formula, symmetry, case, functional, remark, result, experiment
Cu1 In1 S4 Sn1, I-4, -, r²SCAN, -, conduction-band effective mass 0.19 m_0, -
bismuth orthotantalate, Cmc21, -, r²SCAN, -, E_form -2.41 eV per atom, -
Ga2 Ge1 O6 Zn1, R3, -, SevenNet-0 (machine-learned potential), -, c44 45.09 GPa; polycrystalline Poisson's ratio ν (Hill average) 0.346; polycrystalline P-wave velocity 6.646 km/s; transverse wave speed cT in a polycrystalline solid 3.227 km/s; θD from elastic constants 498.1 K, -
magnesium boronitride, P63/m, -, r²SCAN, -, volume 10.1 Å3/atom, Mg3BN3 (P63/mmc): volume = 12.46 Å³/atom (diffraction)
Ba1 F1 Ga1 Si1, P4/nmm, -, r2SCAN+D3(BJ)-ATM+SOC, doubtful, electronic DOS in a window of about ±0.2 eV centered on the Fermi energy 0.096 states/eV per atom, -
TaNbRu3, Cmcm, -, LDA, -, volume 15.1 Å3/atom, -
ordered Al0.5In0.5GaS2Se, P1, uniaxial strain ε = +0.8% along [010], MACE-MPA-0 (machine-learned potential), -, energy relative to the unstrained structure 0.197 meV/atom; tension-positive uniaxial stress 0.313 GPa, -
Al1 W4, I4/m, -, r²SCAN, without LO-TO splitting, ω_max(Γ) 317 1/cm, -